[PET-OMAD-S (machine-learned potential)] As2BaPt2 (I4/mmm): elastic stiffness coefficient c44 = 34.70 GPa, Poisson's ratio ν_H in the Hill approximation = 0.326, polycrystalline P-wave velocity = 3.510 km/s, speed of sound (shear waves, polycrystal) = 1.783 km/s, Debye temperature (elastic) = 214.9 K
[SevenNet-0 (machine-learned potential)] Mg3Se4Zn (I-42m): elastic stiffness coefficient c44 = 26.52 GPa, Poisson's ratio ν_H in the Hill approximation = 0.332, polycrystalline P-wave velocity = 4.512 km/s, speed of sound (shear waves, polycrystal) = 2.262 km/s, Debye temperature (elastic) = 254.6 K
[PBEsol] PdSr2 (I4/mmm): elastic stiffness coefficient c44 = 10.12 GPa, polarization-averaged intraband plasma energy = 3.024 eV, Drude plasma frequency for light polarized in the basal plane = 2.737 eV, unscreened plasma frequency along c = 3.529 eV, mean ρ_0 × λ over crystal directions = 27.83 10⁻¹⁶ Ω m², ρλ figure of merit for basal-plane transport = 32.27 10⁻¹⁶ Ω m²
[SevenNet-l3i5 (machine-learned potential)] AgCuZn (P3m1): elastic stiffness coefficient c44 = 23.04 GPa, Poisson's ratio ν_H in the Hill approximation = 0.399, polycrystalline P-wave velocity = 4.090 km/s, speed of sound (shear waves, polycrystal) = 1.675 km/s, Debye temperature (elastic) = 228.6 K
[PET-MAD-S 1.6+D3(BJ) (machine-learned potential)] SrCa2NAs (P4/mmm): elastic stiffness coefficient c44 = 38.05 GPa, Poisson's ratio ν_H in the Hill approximation = 0.186, polycrystalline P-wave velocity = 5.820 km/s, speed of sound (shear waves, polycrystal) = 3.614 km/s, Debye temperature (elastic) = 419.6 K
[MACE-MPA-0 (machine-learned potential)] RhRuScZr (P4mm): elastic stiffness coefficient c44 = 52.30 GPa, Poisson's ratio ν_H in the Hill approximation = 0.313, polycrystalline P-wave velocity = 5.421 km/s, speed of sound (shear waves, polycrystal) = 2.830 km/s, Debye temperature (elastic) = 364.8 K
[MACE-MPA-0 (machine-learned potential)] O5Sr4Zn (I4/mmm): elastic stiffness coefficient c44 = 54.04 GPa, Poisson's ratio ν_H in the Hill approximation = 0.231, polycrystalline P-wave velocity = 5.543 km/s, speed of sound (shear waves, polycrystal) = 3.280 km/s, Debye temperature (elastic) = 426.0 K
[PET-OMat-S (machine-learned potential)] Mo3Cu2Al3 (P3m1): elastic stiffness coefficient c44 = 46.49 GPa, Poisson's ratio ν_H in the Hill approximation = 0.344, polycrystalline P-wave velocity = 5.529 km/s, speed of sound (shear waves, polycrystal) = 2.699 km/s, Debye temperature (elastic) = 361.5 K
[PET-MAD-S 1.6 (machine-learned potential)] Ba2CaLaSb2 (P-4m2) (remark: doubtful: the cell is unstable against strain in DFT): elastic stiffness coefficient c44 = 16.39 GPa, Poisson's ratio ν_H in the Hill approximation = 0.264, polycrystalline P-wave velocity = 3.384 km/s, speed of sound (shear waves, polycrystal) = 1.916 km/s, Debye temperature (elastic) = 189.2 K
[PBEsol] In2Ir (Fm-3m): elastic stiffness coefficient c44 = 36.71 GPa, Poisson's ratio ν_H in the Hill approximation = 0.368, polycrystalline P-wave velocity = 3.909 km/s, speed of sound (shear waves, polycrystal) = 1.789 km/s, Debye temperature (elastic) = 217.3 K
[PET-OMat-S (machine-learned potential)] GaSe2Y (R-3m): elastic stiffness coefficient c44 = 27.00 GPa, Poisson's ratio ν_H in the Hill approximation = 0.236, polycrystalline P-wave velocity = 3.783 km/s, speed of sound (shear waves, polycrystal) = 2.224 km/s, Debye temperature (elastic) = 245.0 K
[SevenNet-l3i5 (machine-learned potential)] BaMg2O3 (P-3m1): elastic stiffness coefficient c44 = 56.63 GPa, Poisson's ratio ν_H in the Hill approximation = 0.298, polycrystalline P-wave velocity = 5.591 km/s, speed of sound (shear waves, polycrystal) = 3.002 km/s, Debye temperature (elastic) = 423.0 K
[Stillinger-Weber (force field)] Cd8SeTe7 (P-42m): elastic stiffness coefficient c44 = 24.60 GPa, Poisson's ratio ν_H in the Hill approximation = 0.294, polycrystalline P-wave velocity = 3.499 km/s, speed of sound (shear waves, polycrystal) = 1.890 km/s, Debye temperature (elastic) = 195.5 K
[PET-MAD-S 1.6 (machine-learned potential)] CNNbTi (I-4m2): elastic stiffness coefficient c44 = 129.3 GPa, Poisson's ratio ν_H in the Hill approximation = 0.247, polycrystalline P-wave velocity = 8.487 km/s, speed of sound (shear waves, polycrystal) = 4.919 km/s, Debye temperature (elastic) = 742.9 K; vs measured: CNNbTi (alloy, Fm-3m): Poisson's ratio = 0.22 (sound velocity)
[MACE-MPA-0 (machine-learned potential)] HfNNb2 (P4/nmm): elastic stiffness coefficient c44 = 20.06 GPa, Poisson's ratio ν_H in the Hill approximation = 0.401, polycrystalline P-wave velocity = 5.119 km/s, speed of sound (shear waves, polycrystal) = 2.085 km/s, Debye temperature (elastic) = 284.3 K
[PET-OMat-S (machine-learned potential)] AgMg3Si2Y3 (P-62m): elastic stiffness coefficient c44 = 60.30 GPa, Poisson's ratio ν_H in the Hill approximation = 0.220, polycrystalline P-wave velocity = 5.584 km/s, speed of sound (shear waves, polycrystal) = 3.347 km/s, Debye temperature (elastic) = 393.5 K
[SevenNet-0 (machine-learned potential)] Al2Fe3Si (P4/mmm): elastic stiffness coefficient c44 = 73.96 GPa, Poisson's ratio ν_H in the Hill approximation = 0.361, polycrystalline P-wave velocity = 6.803 km/s, speed of sound (shear waves, polycrystal) = 3.173 km/s, Debye temperature (elastic) = 471.7 K
[PBEsol] Ca4In (I4/m): elastic stiffness coefficient c44 = 19.29 GPa, Poisson's ratio ν_H in the Hill approximation = 0.329, polycrystalline P-wave velocity = 3.650 km/s, speed of sound (shear waves, polycrystal) = 1.845 km/s, Debye temperature (elastic) = 187.8 K
[PBEsol] Ni3Zn3Ge (R-3m): elastic stiffness coefficient c44 = 42.24 GPa, Poisson's ratio ν_H in the Hill approximation = 0.358, polycrystalline P-wave velocity = 5.070 km/s, speed of sound (shear waves, polycrystal) = 2.385 km/s, Debye temperature (elastic) = 341.3 K
[SevenNet-0 (machine-learned potential)] ZnMoN2 (P63/mmc): elastic stiffness coefficient c44 = 87.57 GPa, Poisson's ratio ν_H in the Hill approximation = 0.372, polycrystalline P-wave velocity = 7.792 km/s, speed of sound (shear waves, polycrystal) = 3.521 km/s, Debye temperature (elastic) = 554.5 K
[PET-OMat-S (machine-learned potential)] Ga5InP3Sb3 (P3m1): elastic stiffness coefficient c44 = 20.79 GPa, Poisson's ratio ν_H in the Hill approximation = 0.289, empirically estimated Vickers hardness = 3.762 GPa, polycrystalline P-wave velocity = 4.160 km/s, speed of sound (shear waves, polycrystal) = 2.264 km/s, Debye temperature (elastic) = 253.1 K
[SevenNet-0 (machine-learned potential)] Al4Mo2Sc (I4/mmm): elastic stiffness coefficient c44 = 28.05 GPa, Poisson's ratio ν_H in the Hill approximation = 0.384, polycrystalline P-wave velocity = 5.972 km/s, speed of sound (shear waves, polycrystal) = 2.589 km/s, Debye temperature (elastic) = 340.3 K
[PBEsol] CsKLiP (R3m): elastic stiffness coefficient c44 = 0.99 GPa, Poisson's ratio ν_H in the Hill approximation = 0.237
[SevenNet-0 (machine-learned potential)] LaO6Sc3 (R3): elastic stiffness coefficient c44 = 60.14 GPa, Poisson's ratio ν_H in the Hill approximation = 0.310, polycrystalline P-wave velocity = 6.912 km/s, speed of sound (shear waves, polycrystal) = 3.625 km/s, Debye temperature (elastic) = 512.8 K
[PBEsol] chalcopyrite copper indium selenide: elastic stiffness coefficient c44 = 31.97 GPa, Poisson's ratio ν_H in the Hill approximation = 0.340, polycrystalline P-wave velocity = 4.008 km/s, speed of sound (shear waves, polycrystal) = 1.972 km/s, Debye temperature (elastic) = 228.1 K; vs measured: Poisson's ratio = 0.35 (polycrystal, 295 K, from pulse-echo speeds of sound), longitudinal speed of sound = 3.77 km/s (diamond-like, literature experiment), transverse speed of sound = 2.1 km/s (diamond-like, literature experiment), Debye temperature = 221.9 K (chalcopyrite)
[PET-OMat-S (machine-learned potential)] Ag2CaZn2 (I4/mmm): elastic stiffness coefficient c44 = 18.51 GPa, Poisson's ratio ν_H in the Hill approximation = 0.415, polycrystalline P-wave velocity = 3.172 km/s, speed of sound (shear waves, polycrystal) = 1.206 km/s, Debye temperature (elastic) = 148.0 K
[SevenNet-0 (machine-learned potential)] Ge2Mo3SiTi3 (P-62m): elastic stiffness coefficient c44 = 47.44 GPa, Poisson's ratio ν_H in the Hill approximation = 0.376, polycrystalline P-wave velocity = 5.425 km/s, speed of sound (shear waves, polycrystal) = 2.417 km/s, Debye temperature (elastic) = 324.9 K
[SevenNet-0 (machine-learned potential)] B2CdO6Pb (R-3): elastic stiffness coefficient c44 = 30.98 GPa, Poisson's ratio ν_H in the Hill approximation = 0.327, polycrystalline P-wave velocity = 4.934 km/s, speed of sound (shear waves, polycrystal) = 2.502 km/s, Debye temperature (elastic) = 366.6 K
[MACE-MPA-0 (machine-learned potential)] Al4IrPd3 (P4/mmm): elastic stiffness coefficient c44 = 84.80 GPa, Poisson's ratio ν_H in the Hill approximation = 0.363, polycrystalline P-wave velocity = 5.129 km/s, speed of sound (shear waves, polycrystal) = 2.381 km/s, Debye temperature (elastic) = 329.9 K
[PBEsol] TaNbW6 (P4/mmm): elastic stiffness coefficient c44 = 119.4 GPa, Poisson's ratio ν_H in the Hill approximation = 0.307, polycrystalline P-wave velocity = 5.104 km/s, speed of sound (shear waves, polycrystal) = 2.692 km/s, Debye temperature (elastic) = 355.3 K
[PET-MAD-S 1.6 (machine-learned potential)] AsB3PSb (P3m1): elastic stiffness coefficient c44 = 98.90 GPa, Poisson's ratio ν_H in the Hill approximation = 0.175, empirically estimated Vickers hardness = 16.73 GPa, polycrystalline P-wave velocity = 7.511 km/s, speed of sound (shear waves, polycrystal) = 4.712 km/s, Debye temperature (elastic) = 634.6 K
[GFN1-xTB (tight binding)] Si7Sn3 (R3m): elastic stiffness coefficient c44 = 23.26 GPa, Poisson's ratio ν_H in the Hill approximation = 0.318, empirically estimated Vickers hardness = 4.132 GPa, polycrystalline P-wave velocity = 5.274 km/s, speed of sound (shear waves, polycrystal) = 2.727 km/s, Debye temperature (elastic) = 311.1 K